Relaxed structures from a DFT study of interstitial Ta in BN (F-43m)

They can include metastable forms and reference structures, such as a clean host or a free molecule. Learned potentials proposed many of the starting structures, and made any amorphous part.

A periodic cell (B64N64Ta, charge -2, net moment 1 μB), relaxed in r2SCAN with forces of up to 0.27 eV/Å left:
129
Lattice="-7.2194 0 7.2194 0 7.2194 7.2194 -7.2194 7.2194 0" pbc="T T T"
B -3.551 1.848 1.833
B -5.384 3.638 1.814
B -7.193 5.445 1.813
B -8.991 7.27 1.824
N -2.684 2.75 2.732
N -4.491 4.532 2.71
N -6.295 6.343 2.71
N -8.072 8.149 2.736
B -5.385 1.83 3.622
B -7.18 3.641 3.625
B -3.58 3.624 3.61
B -9.016 5.445 3.605
B -5.382 5.46 3.612
B -10.802 7.243 3.623
B -7.198 7.242 3.628
B -8.997 9.049 3.616
N -4.406 6.351 4.392
N -4.491 2.727 4.515
N -2.667 4.489 4.471
N -6.292 4.555 4.536
N -8.172 6.334 4.457
N -9.916 8.153 4.515
N -6.306 8.155 4.492
N -8.096 9.946 4.511
B -5.171 7.436 5.29
B -7.193 1.829 5.428
B -3.588 1.832 5.42
B -9.016 3.621 5.429
B -5.384 3.626 5.443
B -10.806 5.434 5.417
B -7.358 5.4 5.385
B -3.544 5.393 5.377
B -12.612 7.242 5.423
B -9.023 7.249 5.405
B -7.206 9.043 5.423
B -8.991 10.837 5.41
N -2.513 6.169 6.145
N -4.569 8.561 6.084
N -6.295 2.726 6.325
N -4.41 4.407 6.332
N -8.174 4.474 6.317
N -9.913 6.338 6.322
N -6.876 6.302 6.292
N -11.71 8.145 6.323
N -8.164 8.194 6.322
N -9.886 9.936 6.322
N -6.34 9.996 6.318
N -8.076 11.731 6.321
B -5.559 6.478 6.458
Ta -3.846 7.159 7.148
B -10.803 3.639 7.227
B -7.197 3.641 7.226
B -12.612 5.438 7.227
B -9.024 5.42 7.234
B -14.415 7.246 7.229
B -10.807 7.243 7.227
B -7.349 7.238 7.224
B -12.614 9.049 7.231
B -9.013 9.058 7.222
B -5.415 9.139 7.168
B -10.774 10.803 7.227
B -7.203 10.859 7.22
B -8.965 12.633 7.205
B -8.99 1.843 7.255
B -5.173 5.306 7.416
N -8.073 2.753 8.132
N -9.917 4.533 8.136
N -6.309 4.508 8.136
N -11.709 6.341 8.128
N -13.512 8.146 8.129
N -9.911 8.146 8.129
N -6.279 8.115 8.1
N -11.704 9.934 8.136
N -8.086 9.944 8.127
N -4.488 9.971 8.127
N -9.879 11.737 8.138
N -6.292 11.759 8.126
N -8.09 13.565 8.121
N -8.165 6.338 8.178
N -2.547 8.285 8.266
N -4.578 6.097 8.545
B -8.998 3.631 9.033
B -10.807 5.435 9.036
B -7.207 5.436 9.03
B -12.613 7.246 9.033
B -9.012 7.236 9.044
B -10.803 9.047 9.031
B -7.177 9.038 9.026
B -14.413 9.054 9.039
B -12.617 10.836 9.045
B -8.98 10.844 9.032
B -5.419 7.186 9.126
B -10.759 12.596 9.174
N -8.097 4.527 9.928
N -9.887 6.34 9.918
N -8.088 8.145 9.927
N -11.704 8.154 9.916
N -13.514 9.949 9.932
N -9.887 9.945 9.927
N -6.285 9.949 9.931
N -8.088 11.753 9.931
N -6.341 6.333 9.982
N -4.487 8.145 9.953
N -11.699 11.691 9.994
N -9.885 13.562 9.962
B -8.991 5.425 10.821
B -10.772 7.244 10.786
B -7.203 7.236 10.843
B -8.98 9.049 10.828
B -12.616 9.061 10.821
B -14.417 10.847 10.832
B -10.804 10.849 10.832
B -12.618 12.638 10.853
N -8.074 6.337 11.712
N -6.292 8.144 11.742
N -9.877 8.157 11.718
N -8.087 9.95 11.734
N -11.699 10.011 11.674
N -13.521 11.754 11.738
N -9.908 11.752 11.733
N -11.713 13.556 11.739
B -8.963 7.223 12.615
B -10.756 9.192 12.578
B -12.617 10.867 12.625
B -14.413 12.652 12.637
N -8.091 8.14 13.547
N -9.885 9.982 13.544
N -11.713 11.757 13.538
N -13.513 13.557 13.54

A periodic cell (B64N64Ta, charge -2, net moment 3 μB), relaxed in r2SCAN with forces of up to 0.30 eV/Å left:
129
Lattice="-7.2194 0 7.2194 0 7.2194 7.2194 -7.2194 7.2194 0" pbc="T T T"
B -3.566 1.833 1.819
B -5.385 3.634 1.814
B -7.188 5.44 1.817
B -8.98 7.268 1.826
N -2.683 2.746 2.73
N -4.493 4.533 2.718
N -6.29 6.342 2.718
N -8.072 8.147 2.735
B -5.384 1.827 3.621
B -7.182 3.64 3.626
B -3.579 3.621 3.608
B -9.02 5.444 3.601
B -5.384 5.455 3.626
B -10.809 7.247 3.62
B -7.203 7.241 3.629
B -8.998 9.047 3.616
N -4.4 6.347 4.429
N -4.492 2.734 4.518
N -2.658 4.487 4.47
N -6.296 4.559 4.543
N -8.18 6.336 4.454
N -9.921 8.155 4.514
N -6.315 8.158 4.486
N -8.097 9.943 4.51
B -5.195 7.448 5.282
B -7.188 1.832 5.425
B -3.591 1.833 5.419
B -9.021 3.617 5.428
B -5.384 3.638 5.442
B -10.809 5.432 5.418
B -7.373 5.41 5.394
B -3.511 5.371 5.363
B -12.611 7.243 5.419
B -9.03 7.253 5.406
B -7.21 9.044 5.428
B -8.982 10.831 5.413
N -2.449 6.138 6.137
N -4.583 8.549 6.081
N -6.291 2.734 6.326
N -4.403 4.444 6.333
N -8.182 4.472 6.318
N -9.918 6.339 6.323
N -6.914 6.317 6.31
N -11.711 8.146 6.324
N -8.18 8.201 6.325
N -9.894 9.943 6.322
N -6.341 9.987 6.321
N -8.059 11.714 6.323
B -5.595 6.462 6.424
Ta -3.772 7.169 7.099
B -10.812 3.634 7.233
B -7.199 3.65 7.225
B -12.612 5.433 7.23
B -9.031 5.419 7.24
B -14.407 7.243 7.231
B -10.81 7.244 7.23
B -7.378 7.256 7.248
B -12.611 9.052 7.231
B -9.022 9.065 7.226
B -5.41 9.104 7.194
B -10.77 10.817 7.232
B -7.198 10.845 7.223
B -8.942 12.619 7.213
B -8.977 1.847 7.256
B -5.184 5.322 7.416
N -8.07 2.756 8.128
N -9.922 4.53 8.139
N -6.308 4.514 8.133
N -11.711 6.339 8.13
N -13.508 8.148 8.131
N -9.917 8.149 8.133
N -6.316 8.117 8.107
N -11.703 9.941 8.135
N -8.095 9.946 8.133
N -4.491 9.966 8.132
N -9.873 11.737 8.14
N -6.291 11.755 8.131
N -8.079 13.56 8.127
N -8.181 6.341 8.188
N -2.533 8.277 8.257
N -4.555 6.117 8.502
B -8.997 3.631 9.032
B -10.812 5.433 9.039
B -7.208 5.442 9.028
B -12.61 7.245 9.037
B -10.804 9.049 9.034
B -7.199 9.034 9.025
B -14.413 9.054 9.036
B -12.616 10.843 9.042
B -8.981 10.842 9.035
B -9.022 7.239 9.053
B -5.399 7.201 9.085
B -10.762 12.598 9.159
N -8.096 4.527 9.927
N -9.895 6.338 9.927
N -8.098 8.146 9.935
N -11.704 8.152 9.923
N -9.89 9.945 9.932
N -6.29 9.947 9.932
N -13.514 9.95 9.928
N -8.088 11.752 9.934
N -6.333 6.333 9.97
N -4.488 8.146 9.95
N -11.699 11.701 9.985
N -9.888 13.562 9.956
B -8.983 5.425 10.817
B -10.771 7.245 10.804
B -7.194 7.236 10.834
B -8.981 9.048 10.835
B -12.618 9.063 10.821
B -14.418 10.846 10.832
B -10.808 10.853 10.831
B -12.616 12.644 10.847
N -8.061 6.335 11.702
N -6.29 8.146 11.74
N -9.875 8.154 11.728
N -11.7 10.009 11.673
N -8.088 9.951 11.737
N -13.517 11.752 11.735
N -9.911 11.751 11.732
N -11.712 13.557 11.739
B -8.934 7.221 12.604
B -10.766 9.188 12.577
B -12.618 10.86 12.629
B -14.404 12.646 12.636
N -8.078 8.143 13.545
N -9.89 9.976 13.544
N -11.714 11.754 13.54
N -13.508 13.556 13.541

A periodic cell (B64N64Ta, net moment 1 μB), relaxed in r2SCAN with forces of up to 0.39 eV/Å left:
129
Lattice="-7.2194 0 7.2194 0 7.2194 7.2194 -7.2194 7.2194 0" pbc="T T T"
B -2.083 2.071 0.772
B -5.448 7.234 1.788
B -3.659 1.811 1.893
B -1.804 3.662 1.906
B -9.042 7.188 1.88
B -7.194 9.038 1.88
N -4.53 4.527 2.703
N -6.339 6.336 2.702
N -2.737 2.738 2.832
N -8.132 8.128 2.755
B -3.643 0.017 3.628
B -0.017 3.64 3.63
B -5.436 5.433 3.603
B -1.823 5.435 3.615
B -7.235 7.231 3.629
B -3.639 3.636 3.655
B -9.048 9.044 3.666
N -4.551 2.73 4.531
N -6.335 4.534 4.501
N -2.733 4.548 4.531
N -8.141 6.328 4.519
N -4.537 6.332 4.501
N -9.952 8.131 4.535
N -6.331 8.138 4.519
N -8.134 9.949 4.535
B -3.639 1.824 5.425
B -5.444 3.633 5.419
B -1.827 3.636 5.424
B -7.237 5.428 5.408
B -3.636 5.441 5.419
B -9.048 7.235 5.422
B -5.431 7.235 5.408
B -7.239 9.045 5.422
N -6.356 2.719 6.312
N -8.172 4.492 6.308
N -4.539 4.536 6.318
N -9.953 6.338 6.317
N -6.334 6.331 6.311
N -2.722 6.351 6.311
N -11.764 8.142 6.316
N -8.142 8.139 6.315
N -4.495 8.17 6.308
N -9.952 9.949 6.318
N -6.343 9.95 6.315
N -8.145 11.761 6.315
B -5.448 1.822 7.218
B -3.636 3.633 7.216
B -5.437 5.434 7.223
B -1.825 5.445 7.217
B -9.018 5.481 7.239
B -10.86 7.239 7.216
B -7.238 7.234 7.218
B -9.047 9.044 7.213
B -5.486 9.014 7.236
B -7.242 10.856 7.215
B -7.245 3.609 7.252
B -3.611 7.24 7.252
N -6.34 4.533 8.119
N -11.761 6.339 8.109
N -4.537 6.337 8.119
N -8.113 6.356 8.109
N -13.575 8.147 8.117
N -9.951 8.14 8.109
N -6.359 8.109 8.109
N -11.762 9.948 8.112
N -8.143 9.947 8.109
N -9.951 11.758 8.112
N -6.343 11.759 8.109
N -8.15 13.57 8.117
N -8.024 2.77 8.331
N -9.791 4.702 8.27
N -2.772 8.013 8.326
N -4.712 9.788 8.268
B -5.44 3.628 9.023
B -7.235 5.436 9.036
B -3.632 5.436 9.023
B -10.841 5.464 9.04
B -9.043 7.235 9.006
B -5.438 7.234 9.036
B -10.86 9.039 9.005
B -7.239 9.04 9.005
B -5.469 10.84 9.039
B -9.043 10.857 9.005
B -7.238 12.663 9.007
N -9.953 6.339 9.917
N -6.337 6.335 9.919
N -11.768 8.133 9.897
N -8.134 8.13 9.889
N -9.951 9.947 9.897
N -6.343 9.949 9.917
N -11.763 11.759 9.906
N -8.136 11.765 9.897
N -8.115 4.558 9.988
N -4.559 8.116 9.985
N -13.536 9.945 9.952
N -9.948 13.532 9.953
B -9.028 9.025 10.749
B -5.444 5.441 10.824
B -10.862 7.198 10.769
B -7.236 7.234 10.808
B -12.674 9.045 10.807
B -5.437 9.039 10.833
B -10.867 10.863 10.781
B -7.202 10.859 10.769
B -9.049 12.67 10.807
N -9.965 8.05 11.598
N -8.053 9.961 11.597
N -8.145 6.326 11.703
N -6.329 8.142 11.703
N -11.801 9.951 11.656
N -13.578 11.761 11.716
N -9.955 11.798 11.656
N -11.764 13.575 11.715
B -10.899 8.975 12.379
B -8.979 10.895 12.377
B -9.057 7.19 12.548
B -7.192 9.054 12.547
B -7.25 5.446 12.628
B -5.449 7.247 12.628
B -12.693 10.883 12.612
B -10.887 12.691 12.611
N -9.823 9.821 12.838
N -8.114 8.111 13.383
N -11.896 11.892 13.423
N -13.602 13.599 13.53
B -9.084 9.081 13.742
Ta -10.601 10.594 14.349
B -7.269 7.266 14.427
B -12.689 12.685 14.409

A periodic cell (B140N140Ta, charge +3), relaxed in r2SCAN with forces of up to 0.13 eV/Å left:
281
Lattice="0 -10.829 -7.2194 10.829 7.2194 0 7.2194 0 10.829" pbc="T T T"
N 0.907 -9.928 -6.318
N 2.714 -8.125 -6.325
N 9.919 -4.503 -6.312
B 3.622 -9.013 -5.419
B 1.811 -7.231 -5.43
B 5.412 -7.212 -5.419
B 7.194 -5.397 -5.409
B 9.005 -3.594 -5.401
B 10.828 -1.81 -5.418
N 2.722 -9.915 -4.506
N 0.907 -8.142 -4.53
N 4.52 -8.119 -4.515
N 2.72 -6.33 -4.531
N 6.311 -6.309 -4.511
N 4.526 -4.511 -4.53
N 8.111 -4.506 -4.507
N 6.313 -2.707 -4.511
N 9.92 -2.702 -4.506
B 1.821 -5.441 -3.661
B 3.645 -3.609 -3.651
B 1.81 -9.027 -3.614
B 3.622 -7.226 -3.624
B 7.198 -7.208 -3.594
B 5.422 -5.41 -3.62
B 9.002 -5.392 -3.59
B 7.21 -3.603 -3.605
B 10.82 -3.569 -3.572
B 9.012 -1.807 -3.609
B 10.826 -0.039 -3.649
N 2.772 -4.529 -2.774
N 11.739 0.838 -2.773
N 2.721 -8.139 -2.72
N 6.316 -8.119 -2.7
N 4.533 -6.325 -2.72
N 8.114 -6.309 -2.701
N 6.312 -4.509 -2.704
N 9.917 -4.5 -2.697
N 4.513 -2.706 -2.71
N 8.113 -2.707 -2.705
N 11.731 -2.686 -2.688
N 6.313 -0.904 -2.712
N 9.92 -0.908 -2.712
N 8.114 0.897 -2.714
B 1.901 -3.639 -1.94
B 12.645 -0.055 -1.851
B 10.816 1.708 -1.921
B 3.623 -9.033 -1.803
B 5.427 -7.226 -1.801
B 9.015 -7.206 -1.794
B 3.667 -5.432 -1.845
B 7.215 -5.407 -1.796
B 10.816 -5.399 -1.791
B 5.422 -3.604 -1.808
B 9.012 -3.604 -1.797
B 12.633 -3.593 -1.788
B 3.627 -1.787 -1.827
B 7.212 -1.807 -1.81
B 10.818 -1.805 -1.803
B 5.413 0.002 -1.819
B 9.002 -0.017 -1.824
B 7.191 1.796 -1.826
N 11.945 2.459 -1.176
N 9.685 4.625 -1.02
N 4.535 -8.14 -0.898
N 8.123 -8.119 -0.901
N 2.793 -6.402 -0.945
N 6.318 -6.318 -0.897
N 9.922 -6.31 -0.901
N 4.511 -4.518 -0.898
N 8.115 -4.508 -0.897
N 11.725 -4.504 -0.901
N 2.694 -2.726 -0.886
N 6.313 -2.708 -0.901
N 9.92 -2.702 -0.899
N 13.538 -2.699 -0.895
N 0.896 -0.908 -0.891
N 4.512 -0.903 -0.908
N 8.113 -0.906 -0.907
N 11.731 -0.896 -0.9
N 6.305 0.899 -0.913
N 9.923 0.903 -0.914
N 8.081 2.704 -0.924
B 12.719 1.662 -0.216
Ta 11.096 3.709 -0.097
B 5.429 -9.034 0.004
B 3.659 -7.267 0.009
B 7.225 -7.218 0.007
B 5.431 -5.422 0.009
B 9.02 -5.409 0.006
B 12.624 -5.41 -0.004
B 3.643 -3.595 -0.014
B 7.218 -3.61 0.003
B 10.821 -3.606 0.003
B 14.438 -3.606 0.002
B 5.419 -1.803 -0.006
B 9.011 -1.811 -0.006
B 12.636 -1.812 0.008
B 1.902 -1.671 0.025
B 3.647 0.04 -0.006
B 7.194 -0.014 -0.011
B 10.793 -0.028 -0.036
B 5.415 1.815 -0.009
B 8.933 1.779 -0.029
B 7.188 3.618 -0.009
B 8.928 5.469 -0.005
N 6.327 -8.129 0.907
N 4.531 -6.334 0.913
N 8.123 -6.316 0.905
N 11.726 -6.312 0.896
N 2.747 -4.551 0.946
N 6.317 -4.515 0.908
N 9.923 -4.507 0.903
N 13.524 -4.503 0.895
N 4.51 -2.711 0.909
N 8.118 -2.705 0.903
N 11.727 -2.701 0.902
N 15.344 -2.706 0.904
N 6.307 -0.909 0.899
N 9.923 -0.893 0.899
N 13.551 -0.915 0.91
N 2.773 -0.837 0.916
N 4.531 0.92 0.899
N 8.085 0.881 0.893
N 11.781 0.873 0.92
N 6.312 2.714 0.898
N 8.083 4.532 0.903
N 9.739 2.644 0.967
N 11.946 4.787 1.152
B 12.116 2.324 1.29
B 7.228 -9.025 1.808
B 5.436 -7.237 1.818
B 9.027 -7.218 1.804
B 7.227 -5.418 1.811
B 10.825 -5.411 1.802
B 5.43 -3.617 1.815
B 9.022 -3.61 1.805
B 12.626 -3.606 1.805
B 16.23 -3.593 1.806
B 3.668 -1.763 1.824
B 7.213 -1.812 1.803
B 10.827 -1.81 1.805
B 14.449 -1.817 1.816
B 12.674 -0.056 1.843
B 1.821 0.046 1.825
B 5.426 0.012 1.804
B 8.983 -0.027 1.796
B 7.196 1.808 1.806
B 10.571 1.782 1.83
B 8.934 3.639 1.831
B 3.676 -5.462 1.854
B 12.721 3.829 1.95
B 10.815 5.532 1.901
N 6.32 -9.931 2.71
N 8.128 -8.126 2.707
N 6.326 -6.325 2.713
N 9.928 -6.316 2.704
N 4.531 -4.521 2.725
N 8.124 -4.513 2.708
N 11.727 -4.507 2.703
N 15.295 -4.47 2.703
N 6.318 -2.71 2.711
N 9.925 -2.703 2.704
N 13.526 -2.698 2.709
N 4.537 -0.887 2.719
N 8.112 -0.908 2.706
N 11.731 -0.904 2.713
N 15.351 -0.913 2.716
N 6.318 0.907 2.71
N 9.889 0.877 2.736
N 13.558 0.88 2.729
N 8.088 2.719 2.731
N 11.781 2.694 2.741
N 9.922 4.527 2.707
N 13.621 4.56 2.796
N 11.736 6.386 2.771
B 9.031 -9.02 3.604
B 7.228 -7.227 3.611
B 10.831 -7.217 3.601
B 5.436 -5.429 3.625
B 9.028 -5.417 3.606
B 12.626 -5.407 3.603
B 7.226 -3.615 3.611
B 10.828 -3.609 3.606
B 14.415 -3.59 3.611
B 18.041 -3.593 3.619
B 5.433 -1.803 3.621
B 9.024 -1.809 3.608
B 12.633 -1.811 3.618
B 16.248 -1.81 3.618
B 3.623 0.014 3.619
B 7.217 0.001 3.612
B 10.835 -0.016 3.627
B 14.461 -0.025 3.633
B 5.418 1.81 3.612
B 8.986 1.817 3.638
B 10.791 3.653 3.641
B 12.676 1.769 3.667
B 14.488 3.604 3.659
B 12.642 5.468 3.669
N 8.128 -6.324 4.509
N 11.734 -6.315 4.504
N 6.326 -4.518 4.517
N 9.929 -4.512 4.508
N 13.527 -4.502 4.509
N 4.534 -2.706 4.534
N 8.125 -2.708 4.511
N 11.729 -2.704 4.511
N 15.335 -2.705 4.517
N 6.326 -0.901 4.517
N 9.927 -0.902 4.511
N 13.538 -0.909 4.518
N 17.15 -0.91 4.512
N 4.522 0.904 4.516
N 8.117 0.905 4.52
N 11.734 0.898 4.517
N 15.35 0.892 4.518
N 9.924 2.716 4.506
N 13.55 2.703 4.526
N 11.727 4.521 4.511
N 13.545 6.339 4.534
B 7.224 -5.427 5.407
B 10.837 -5.416 5.398
B 5.427 -3.616 5.421
B 9.029 -3.612 5.404
B 12.634 -3.606 5.406
B 7.227 -1.807 5.412
B 10.832 -1.804 5.41
B 14.437 -1.808 5.422
B 5.422 0.002 5.416
B 9.028 0.002 5.414
B 12.64 -0.01 5.423
B 16.246 -0.013 5.415
B 7.217 1.809 5.421
B 10.829 1.809 5.42
B 14.45 1.791 5.425
B 12.63 3.611 5.421
B 14.444 5.421 5.425
N 8.128 -4.521 6.31
N 6.324 -2.711 6.319
N 9.93 -2.706 6.311
N 8.128 -0.904 6.316
N 11.731 -0.903 6.315
N 15.338 -0.906 6.318
N 6.325 0.903 6.317
N 9.927 0.906 6.312
N 13.535 0.898 6.316
N 17.146 0.89 6.309
N 11.727 2.71 6.31
N 15.341 2.701 6.313
N 13.524 4.515 6.303
N 15.342 6.323 6.316
B 7.215 -3.624 7.198
B 9.037 -1.794 7.202
B 12.637 -1.801 7.214
B 7.226 0.011 7.206
B 10.834 0.006 7.21
B 14.433 -0.007 7.214
B 9.029 1.811 7.218
B 12.628 1.804 7.212
B 16.23 1.788 7.202
B 10.825 3.615 7.218
B 14.413 3.608 7.195
B 16.23 5.414 7.2
N 8.117 -2.724 8.122
N 6.309 -0.882 8.1
N 9.927 -0.905 8.12
N 8.127 0.9 8.121
N 11.728 0.902 8.113
N 9.927 2.711 8.117
N 13.522 2.706 8.107
N 17.14 2.699 8.109
N 15.294 4.514 8.075
B 7.176 -1.759 8.972
B 9.038 0.014 9.008
B 10.832 1.812 9.014
B 12.624 3.613 9.013
B 16.147 3.612 8.966
B 14.408 5.427 9.009
N 9.932 0.905 9.92
N 11.731 2.711 9.918
N 13.525 4.519 9.917

A periodic cell (B140N140Ta, charge +1), relaxed in r2SCAN:
281
Lattice="0 -10.829 -7.2194 10.829 7.2194 0 7.2194 0 10.829" pbc="T T T"
N 0.905 -9.935 -6.33
N 2.715 -8.13 -6.337
N 9.932 -4.514 -6.316
B 3.623 -9.021 -5.429
B 1.809 -7.238 -5.45
B 5.427 -7.219 -5.43
B 7.227 -5.414 -5.424
B 9.019 -3.608 -5.415
B 10.824 -1.821 -5.438
N 0.901 -8.156 -4.559
N 2.725 -6.336 -4.559
N 4.551 -4.517 -4.558
N 2.72 -9.922 -4.52
N 4.525 -8.124 -4.529
N 6.33 -6.317 -4.526
N 8.121 -4.512 -4.512
N 6.323 -2.711 -4.515
N 9.921 -2.706 -4.514
B 1.83 -5.442 -3.701
B 3.672 -3.602 -3.691
B 10.816 -0.056 -3.685
B 1.806 -9.04 -3.636
B 3.625 -7.231 -3.647
B 7.211 -7.216 -3.598
B 5.441 -5.415 -3.641
B 9.018 -5.404 -3.597
B 7.219 -3.608 -3.61
B 10.823 -3.578 -3.581
B 9.014 -1.81 -3.614
N 2.812 -4.502 -2.853
N 2.715 -8.153 -2.754
N 4.544 -6.323 -2.752
N 11.72 0.808 -2.842
N 6.31 -8.118 -2.701
N 8.114 -6.309 -2.698
N 6.314 -4.512 -2.709
N 9.919 -4.499 -2.694
N 4.52 -2.704 -2.72
N 8.117 -2.708 -2.706
N 11.729 -2.687 -2.694
N 6.319 -0.904 -2.71
N 9.92 -0.911 -2.72
N 8.121 0.898 -2.717
B 1.882 -3.56 -2.091
B 10.77 1.733 -2.049
B 3.675 -5.408 -1.91
B 12.622 -0.073 -1.91
B 3.611 -9.026 -1.81
B 5.418 -7.218 -1.809
B 9.013 -7.21 -1.789
B 7.214 -5.41 -1.799
B 10.82 -5.397 -1.786
B 5.414 -3.604 -1.809
B 9.016 -3.605 -1.797
B 12.632 -3.589 -1.787
B 3.617 -1.797 -1.825
B 7.218 -1.805 -1.807
B 10.82 -1.8 -1.802
B 5.417 0 -1.814
B 9.024 -0.005 -1.816
B 7.215 1.799 -1.814
N 1.022 -4.608 -1.58
N 2.749 -6.376 -1.075
N 9.812 4.549 -1.008
N 4.502 -8.113 -0.904
N 8.111 -8.114 -0.894
N 6.305 -6.312 -0.898
N 9.919 -6.307 -0.892
N 4.489 -4.52 -0.905
N 8.113 -4.508 -0.896
N 11.726 -4.496 -0.892
N 2.677 -2.734 -0.903
N 6.309 -2.708 -0.901
N 9.92 -2.701 -0.897
N 13.536 -2.692 -0.895
N 0.906 -0.9 -0.904
N 4.512 -0.906 -0.91
N 8.123 -0.901 -0.905
N 11.736 -0.893 -0.907
N 6.317 0.898 -0.91
N 9.963 0.927 -0.912
N 8.116 2.7 -0.912
B 12.603 1.808 -0.734
B 5.407 -9.017 0
B 3.596 -7.215 -0.002
B 7.211 -7.215 0.005
B 5.401 -5.415 0.004
B 9.018 -5.409 0.006
B 12.628 -5.404 0.002
B 3.6 -3.617 0.027
B 7.212 -3.611 0.004
B 10.823 -3.602 0.007
B 14.436 -3.601 0.004
B 5.411 -1.807 0
B 9.015 -1.809 0.006
B 12.632 -1.8 0.006
B 1.878 -1.694 0.029
B 3.642 0.031 -0.006
B 7.21 -0.01 -0.002
B 10.826 -0.021 0.027
B 5.426 1.812 -0.01
B 8.993 1.786 0.014
Ta 11.247 3.501 -0.013
B 7.222 3.61 -0.009
B 9.002 5.415 -0.016
B 12.348 1.95 0.743
N 6.306 -8.117 0.904
N 4.482 -6.303 0.906
N 8.114 -6.314 0.904
N 11.731 -6.312 0.901
N 6.303 -4.512 0.905
N 9.922 -4.507 0.905
N 13.532 -4.504 0.899
N 4.502 -2.707 0.912
N 8.112 -2.71 0.906
N 11.727 -2.7 0.907
N 15.337 -2.699 0.902
N 6.31 -0.908 0.902
N 9.912 -0.913 0.912
N 13.526 -0.895 0.909
N 2.77 -0.841 0.906
N 4.534 0.918 0.893
N 8.102 0.878 0.904
N 6.327 2.709 0.894
N 8.125 4.508 0.899
N 9.803 2.594 1.035
N 2.737 -4.44 1.118
N 11.659 0.744 1.115
N 11.946 4.774 1.136
B 7.215 -9.022 1.801
B 5.403 -7.221 1.808
B 9.021 -7.218 1.8
B 7.212 -5.417 1.805
B 10.829 -5.412 1.801
B 5.415 -3.613 1.819
B 9.018 -3.612 1.806
B 12.633 -3.605 1.804
B 16.238 -3.603 1.799
B 3.636 -1.775 1.833
B 7.213 -1.809 1.808
B 10.823 -1.818 1.822
B 14.438 -1.804 1.807
B 1.818 0.028 1.814
B 5.424 0.008 1.805
B 9.007 -0.013 1.826
B 7.215 1.804 1.809
B 8.989 3.603 1.839
B 12.629 -0.078 1.9
B 10.749 1.771 1.92
B 14.461 1.799 1.89
B 10.833 5.498 1.886
B 12.702 3.688 2.007
N 6.315 -9.929 2.701
N 8.12 -8.125 2.7
N 6.31 -6.319 2.705
N 9.927 -6.318 2.699
N 4.532 -4.511 2.75
N 8.115 -4.514 2.705
N 11.734 -4.512 2.702
N 15.333 -4.5 2.699
N 6.313 -2.707 2.711
N 9.92 -2.714 2.711
N 13.535 -2.706 2.707
N 4.527 -0.887 2.718
N 8.111 -0.909 2.715
N 15.336 -0.904 2.709
N 6.319 0.906 2.708
N 8.098 2.71 2.739
N 9.93 4.523 2.724
N 11.726 -0.952 2.767
N 9.886 0.869 2.792
N 13.533 0.886 2.756
N 11.716 2.728 2.815
N 13.584 4.574 2.817
N 11.735 6.38 2.767
B 7.216 -10.827 3.605
B 9.027 -9.027 3.595
B 7.215 -7.227 3.598
B 10.836 -7.222 3.592
B 5.423 -5.42 3.625
B 9.024 -5.419 3.598
B 12.643 -5.415 3.595
B 7.218 -3.613 3.608
B 10.832 -3.615 3.605
B 14.44 -3.606 3.6
B 5.421 -1.798 3.618
B 9.02 -1.809 3.613
B 12.634 -1.829 3.635
B 16.24 -1.81 3.605
B 3.617 0.013 3.618
B 7.215 0.004 3.614
B 14.438 -0.013 3.632
B 5.419 1.808 3.608
B 8.998 1.804 3.649
B 10.817 -0.023 3.653
B 12.627 1.801 3.666
B 10.813 3.628 3.665
B 14.464 3.626 3.664
B 12.641 5.463 3.671
N 8.122 -6.326 4.495
N 11.744 -6.322 4.491
N 6.321 -4.515 4.513
N 9.931 -4.518 4.498
N 13.551 -4.514 4.496
N 4.526 -2.695 4.535
N 8.119 -2.708 4.506
N 11.738 -2.723 4.516
N 15.342 -2.71 4.509
N 6.316 -0.895 4.512
N 9.92 -0.912 4.527
N 13.537 -0.914 4.527
N 17.142 -0.912 4.497
N 4.517 0.91 4.513
N 8.104 0.909 4.528
N 11.725 0.894 4.54
N 15.338 0.895 4.515
N 9.909 2.716 4.54
N 13.537 2.713 4.534
N 11.725 4.538 4.542
N 13.542 6.349 4.542
B 7.217 -5.426 5.394
B 10.849 -5.422 5.38
B 5.415 -3.607 5.411
B 9.031 -3.609 5.391
B 12.656 -3.617 5.395
B 7.218 -1.795 5.4
B 10.834 -1.808 5.407
B 14.441 -1.81 5.417
B 5.414 0.008 5.415
B 9.018 0.01 5.413
B 12.634 -0.007 5.427
B 16.236 -0.012 5.399
B 7.209 1.812 5.423
B 10.822 1.809 5.431
B 14.431 1.801 5.415
B 12.627 3.621 5.428
B 14.44 5.429 5.429
N 8.126 -4.519 6.288
N 6.312 -2.698 6.296
N 9.939 -2.7 6.286
N 8.119 -0.881 6.294
N 11.733 -0.907 6.319
N 15.339 -0.907 6.314
N 6.308 0.914 6.318
N 9.922 0.906 6.322
N 13.536 0.899 6.32
N 17.134 0.884 6.283
N 11.728 2.713 6.323
N 15.323 2.705 6.294
N 13.527 4.523 6.316
N 15.34 6.33 6.318
B 7.204 -3.601 7.158
B 9.028 -1.766 7.164
B 12.643 -1.803 7.214
B 7.215 0.015 7.207
B 10.833 0.005 7.214
B 14.437 -0.006 7.216
B 9.021 1.812 7.22
B 12.632 1.805 7.218
B 16.208 1.795 7.168
B 10.826 3.616 7.222
B 14.421 3.613 7.2
B 16.234 5.422 7.205
N 8.124 -2.652 8.023
N 17.09 2.701 8.03
N 6.313 -0.885 8.1
N 9.927 -0.9 8.111
N 8.119 0.906 8.117
N 11.732 0.902 8.117
N 9.925 2.711 8.119
N 13.534 2.706 8.114
N 15.312 4.514 8.085
B 7.201 -1.786 8.981
B 9.028 0.009 9.011
B 10.832 1.81 9.014
B 12.636 3.611 9.015
B 16.191 3.608 8.975
B 14.432 5.42 9.011
N 9.933 0.905 9.915
N 11.737 2.708 9.916
N 13.542 4.513 9.915
